Calculated properties

When double perovskite Sr2YNbO6 is calculated with r²SCAN, the formation enthalpy is -3.4 eV atom⁻¹.

We ran r2SCAN+rVV10, corrected for spin-orbit coupling on ZrW2O8 (P213) and found that its theoretical minimum vertical gap between the valence and conduction bands is 4.20 eV. In the lab, ZrW2O8 (P213) shows a band gap of 4.0 eV (powder).

When Be4B (P4/nmm, tetragonal) is calculated with MS2, the unit cell dimension a is 3.335 angstrom and the lattice constant c is 6.992 angstrom. When it is measured, a = 3.38, c = 7.06 Å (295 K).

We ran revPBE on half-Heusler HfCoSb (F-43m, cubic) and found that its bulk modulus B is 134 GPa.

When PbFeO(BO3) (Pnma, orthorhombic) is calculated with PBE0, the theoretical energy band gap is 4.3 eV.

When fluorite-type CoSi2 (Fm-3m) is calculated with PBE0, the unit cell dimension a is 5.293 angstrom. When it is measured, a = 5.35 Å (C1).

We ran HSEsol on Ba3Ho2P4S16 (Pbcn, orthorhombic) and found that its formation enthalpy is -1.4 eV atom⁻¹.

We ran HSE06+D3 on Sr(NO3)2 (Pa-3, cubic) and found that its G_iso is 13.1 GPa, its tensile modulus (isotropic) is 35.2 GPa, its aggregate Poisson's ratio is 0.339, its second-order elastic constant C11 is 47.1 GPa, its second-order elastic constant C12 is 31.1 GPa and its second-order elastic constant C13 is 31.1 GPa. Experimentally, it has a shear modulus of 11.5 GPa (293 K, Hill average of single-crystal elastic constants), a Young's modulus of 30.9 GPa (293 K, Hill average of single-crystal elastic constants), a Poisson's ratio of 0.347 (293 K, Hill average of single-crystal elastic constants), a C11 of 42.55 GPa (293 K, ultrasonic) and a C12 of 29.46 GPa (298 K).

We ran r2SCAN0 on ThSi2-type BaGe2 (I4_1/amd, tetragonal) and found that its atomic volume is 28 A^3/atom. Experiment gives it a volume of 27.76 Å³/atom (diffraction).

When Na2Ga2GeS6 (Fdd2, orthorhombic) (with r2SCAN cell and atomic positions) is calculated with an optimally tuned hybrid with spin-orbit coupling, the theoretical minimum vertical gap between the valence and conduction bands is 4.73 eV. Measurements on Na2Ga2GeS6 (Fdd2) find a band gap of 3.1 eV (orthorhombic).

When Zn3As2 (P4_2/nmc, tetragonal) is calculated with HSE, the theoretical minimum vertical gap between the valence and conduction bands is 0.58 eV. Measurements on Zn3As2 (I41/acd) find a band gap of 1.0 eV.

When vulcanite CuTe is calculated with MS2, the unit cell dimension a is 3.182 angstrom, the lattice constant b is 3.933 angstrom and the lattice constant c is 7.245 angstrom. As measured, it has a = 3.154, b = 4.093, c = 6.962 Å (vulcanite, orthorhombic Pmmn, on the paper's own axes).

When KI (Fm-3m) (on the r2SCAN+rVV10 structure) is calculated with GGA-PBEsol (remark: on the structure from r²SCAN+rVV10, of the electrons alone, at long wavelengths), the real part of the refractive index is 1.72 and the Δn is 0.000. As measured, it has a refractive index of 1.6313 (cubic, at 1770 nm).

When D024 ZrPd3 (P63/mmc) is calculated with r²SCAN, the unit cell dimension a is 5.643 angstrom and the lattice constant c is 9.282 angstrom. When it is measured, a = 5.612, c = 9.235 Å (DO24).

When corundum-type Ti2O3 (R-3c) is calculated with r2SCAN+D4, the bulk modulus B is 234 GPa. Experimentally, it has a bulk modulus of 207.6 GPa (adiabatic).

We ran PBE0 on rock-salt CaO (Fm-3m) (on the r2SCAN structure) and found that its theoretical energy band gap is 6.0 eV. Experiment gives it a band gap of 6.9 eV (direct, optical).

When MoI2 (Cmce, orthorhombic) is calculated with MACE-MPA-0 (a learned potential that was trained on PBE), at its own relaxed structure and not DFT's, the atomic volume is 38 A^3/atom. Measurements on MoI2 (Cmce) find a volume of 34.64 Å³/atom (diffraction).

When Ta4AlC3 MAX phase is calculated with OFR2, the G_iso is 156 GPa, the tensile modulus (isotropic) is 386 GPa, the aggregate Poisson's ratio is 0.240, the second-order elastic constant C11 is 453 GPa, the second-order elastic constant C12 is 154 GPa and the second-order elastic constant C13 is 156 GPa. Measurements on Ta4AlC3 (P63/mmc) find a shear modulus of 132 GPa (β, 413 MAX phase), a Young's modulus of 324 GPa (β, 413 MAX phase) and a Poisson's ratio of 0.23 (β).

When rock-salt CaTe (geometry from r2SCAN plus rVV10 nonlocal correlation) is calculated with HSE, the theoretical energy band gap is 2.3 eV. As measured, it has an optical gap of 4.1 eV.

We ran G0W0 from PBE on Tl2TeBr6 (P4/mnc) (on the r2SCAN+rVV10 structure) and found that its theoretical minimum vertical gap between the valence and conduction bands is 3.35 eV. Experimentally, it has an optical gap of 2.06 eV (optical).

When alpha-Sr3(PO4)2 is calculated with revTPSS, the second-order elastic constant C33 is 192 GPa, the second-order elastic constant C44 is 46.2 GPa and the second-order elastic constant C66 is 45.8 GPa.

When spinel LiTi2O4 (Fd-3m) is calculated with r2SCAN0, the theoretical minimum vertical gap between the valence and conduction bands is 2.49 eV.

When Ba3InS4Cl (I4/mcm, tetragonal) is calculated with r²SCAN, the theoretical minimum vertical gap between the valence and conduction bands is 3.35 eV.

We ran SCAN on Cs2CuCl4 (Pnma, orthorhombic) and found that its G_iso is 5.34 GPa, its tensile modulus (isotropic) is 14.3 GPa, its aggregate Poisson's ratio is 0.339, its second-order elastic constant C11 is 25.1 GPa, its second-order elastic constant C12 is 7.2 GPa and its second-order elastic constant C13 is 11.7 GPa.